Formation energy, by material and method

LiCuO (I4/mmm)
- calculated, r²SCAN: -1.303 eV/atom
- calculated, SevenNet-l3i5 (machine-learned potential): -1.201 eV/atom
- calculated, GGA-PBE: -1.198 eV/atom
- calculated, r²SCAN+U+rVV10: -1.354 eV/atom
- calculated, HSE: -1.262 eV/atom
- experiment: -391.1 kJ/mol, or -1.351 eV/atom (formation enthalpy, powder, 298 K, HCl solution calorimetry at room temperature)
- experiment: -391.9 kJ/mol, or -1.354 eV/atom (formation enthalpy, powder, 298 K, oxide melt drop solution calorimetry)

GaCl2 (Pnna)
- calculated, HSE: -1.127 eV/atom
- calculated, HSE06+D3: -1.219 eV/atom
- calculated, GGA-PBEsol: -1.045 eV/atom
- calculated, r²SCAN+rVV10: -1.228 eV/atom
- calculated, r²SCAN: -1.173 eV/atom
- experiment: -168.2 kcal/mol for Ga2Cl4, or -1.216 eV/atom (formation enthalpy)

NdPt (Pnma)
- calculated, r²SCAN: -1.252 eV/atom
- experiment: -208.8 kJ/mol, or -1.082 eV/atom (formation enthalpy, direct synthesis calorimetry at 1477 K)

FeB-type TiSi
- calculated, HSE: -0.814 eV/atom
- calculated, vdW-DF2: -0.47 eV/atom
- calculated, r²SCAN: -0.796 eV/atom
- calculated, GGA-PBE: -0.773 eV/atom
- calculated, GGA-PBEsol: -0.853 eV/atom
- experiment: -39.2 kcal/mol, or -0.85 eV/atom (formation enthalpy, 298 K)
- experiment: -145 kJ/mol, or -0.752 eV/atom (formation enthalpy, direct reaction calorimetry)

coronene (C24H12)
- calculated, r²SCAN+rVV10: 0.007 eV/atom
- experiment: 146.5 kJ/mol, or 0.04218 eV/atom (formation enthalpy, 298.15 K, micro-combustion calorimetry)

beta-LiPb (Pm-3m)
- calculated, DFT-LDA: -0.333 eV/atom
- calculated, GGA-PBE: -0.287 eV/atom
- calculated, GGA-PBEsol: -0.308 eV/atom
- calculated, MACE-MPA-0 (machine-learned potential): -0.273 eV/atom
- calculated, r²SCAN: -0.319 eV/atom
- experiment: -61.2 kJ/mol, or -0.317 eV/atom (formation enthalpy, β-brass type, 298 K)

U3Bi4 (I-43d)
- calculated, r²SCAN+rVV10: -0.305 eV/atom
- experiment: -267 kJ/mol, or -0.395 eV/atom (formation enthalpy, 298 K)

Li2Si2O5 (Ccc2)
- calculated, r²SCAN: -2.833 eV/atom
- calculated, r²SCAN+U+rVV10: -2.891 eV/atom
- calculated, DFT-LDA: -2.962 eV/atom
- calculated, GGA-PBEsol: -2.71 eV/atom
- calculated, HSE: -2.738 eV/atom
- experiment: -602.5 kcal/mol, or -2.903 eV/atom (formation enthalpy, 298 K, crystalline, from the elements)
- experiment: -2560 kJ/mol, or -2.948 eV/atom (formation enthalpy, powder, 298.15 K, hydrofluoric acid solution calorimetry)